{"formula": "monoclinic SmBiAl2Mo2O12", "sg": "No. 7", "xc": "r2SCAN+U", "ΔE_f [eV atom⁻¹]": -2.57}
{"formula": "Al9PbBi2Sb7Te", "sg": "R3m", "xc": "r2SCAN", "ΔE_f [eV atom⁻¹]": -0.22}
{"formula": "Pb4SnSe5", "sg": "I4/m", "xc": "r2SCAN+rVV10", "ΔE_f [eV atom⁻¹]": -0.62}
{"formula": "Nb2VO4", "sg": "Pbcn", "xc": "r2SCAN+U", "ΔE_f [eV atom⁻¹]": -2.54}
{"formula": "tetragonal Ba-Cu-Zn compound BaCu9Zn4", "sg": "No. 140", "xc": "r2SCAN", "ΔE_f [eV atom⁻¹]": -0.10}
{"formula": "In7B6Se6", "sg": "R-3", "xc": "r2SCAN", "ΔE_f [eV atom⁻¹]": -0.34}
{"formula": "trigonal zirconium titanium nitride Zr5TiN6", "sg": "No. 164", "xc": "r2SCAN", "ΔE_f [eV atom⁻¹]": -1.92}
{"formula": "hexagonal hafnium sulfide HfS2", "sg": "No. 194", "xc": "optB86b-vdW", "ΔE_f [eV atom⁻¹]": -1.43}
{"formula": "monoclinic potassium magnesium phosphide K4MgP14", "sg": "No. 13", "xc": "LAK", "ΔE_f [eV atom⁻¹]": -0.46}
{"formula": "tetragonal In2ICl", "sg": "No. 119", "xc": "r2SCAN+rVV10", "ΔE_f [eV atom⁻¹]": -0.74}
{"formula": "cubic Li3B3Te2O12", "sg": "No. 230", "xc": "r2SCAN", "ΔE_f [eV atom⁻¹]": -1.86}
{"formula": "cubic BaSrMgMoO6", "sg": "No. 216", "xc": "r2SCAN", "ΔE_f [eV atom⁻¹]": -2.90}
{"formula": "trigonal rhodium germanide Rh3Ge2", "sg": "No. 164", "xc": "PBEsol", "ΔE_f [eV atom⁻¹]": -0.51}
{"formula": "LiAl2AsS2", "sg": "I-4m2", "xc": "r2SCAN", "ΔE_f [eV atom⁻¹]": -1.15}
{"formula": "tetragonal Cd3Ga2Si2As4S4", "sg": "No. 81", "xc": "r2SCAN", "ΔE_f [eV atom⁻¹]": -0.52}
{"formula": "delafossite AgRhO2", "xc": "r2SCAN", "ΔE_f [eV atom⁻¹]": -0.73}
{"formula": "tetragonal cesium silver selenide CsAgSe", "sg": "No. 129", "xc": "r2SCAN+rVV10", "ΔE_f [eV atom⁻¹]": -0.79}
{"formula": "monoclinic cesium barium iodide CsBa2I5", "sg": "No. 14", "xc": "r2SCAN+rVV10", "ΔE_f [eV atom⁻¹]": -2.04}
{"formula": "tetragonal HgAl2SiAs4", "sg": "No. 82", "xc": "r2SCAN+rVV10", "ΔE_f [eV atom⁻¹]": -0.29}
{"formula": "K2PrSbS4", "sg": "P2/c", "xc": "r2SCAN+rVV10", "ΔE_f [eV atom⁻¹]": -1.47}
{"formula": "ThRhSn", "sg": "P-62m", "xc": "r2SCAN+rVV10", "ΔE_f [eV atom⁻¹]": -1.00}
{"formula": "cubic gallium aluminum arsenide GaAl3As4", "sg": "No. 215", "xc": "r2SCAN+rVV10", "ΔE_f [eV atom⁻¹]": -0.56}
{"formula": "rhombohedral sodium silver aluminum fluoride Na11AgAl4F24", "sg": "No. 146", "xc": "r2SCAN", "ΔE_f [eV atom⁻¹]": -3.30}
{"formula": "delta-WN", "sg": "P-6m2", "xc": "r2SCAN", "ΔE_f [eV atom⁻¹]": -0.15, "observed": "formation enthalpy = -24.5 kJ/mol (δ, WC-type, 298 K)"}
{"formula": "trigonal Ni3GeSi5", "sg": "No. 156", "xc": "r2SCAN", "ΔE_f [eV atom⁻¹]": -0.29}
{"formula": "rhombohedral BaTiO3", "xc": "r2SCAN", "ΔE_f [eV atom⁻¹]": -3.42, "observed": "BaTiO3 (P4mm): formation enthalpy = -1660 kJ/mol (298 K, Barin's thermochemical tables)"}
{"formula": "orthorhombic silver niobium selenide AgNbSe3", "sg": "No. 62", "xc": "r2SCAN+rVV10", "ΔE_f [eV atom⁻¹]": -0.57}
{"formula": "AgHgGaSe3", "sg": "C2221", "xc": "r2SCAN+rVV10", "ΔE_f [eV atom⁻¹]": -0.42}
{"formula": "aluminum antimonide AlSb", "xc": "r2SCAN", "ΔE_f [eV atom⁻¹]": -0.27, "observed": "formation enthalpy = -50.4 kJ/mol"}
{"formula": "monoclinic Mn-Fe-Al compound Mn2Fe3Al3", "sg": "No. 12", "xc": "r2SCAN", "ΔE_f [eV atom⁻¹]": -0.20}
{"formula": "hexagonal lithium tantalum nitride LiTa2N3", "sg": "No. 193", "xc": "r2SCAN", "ΔE_f [eV atom⁻¹]": -1.35}
{"formula": "Al2B", "sg": "P-3m1", "xc": "LDA", "ΔE_f [eV atom⁻¹]": 0.00}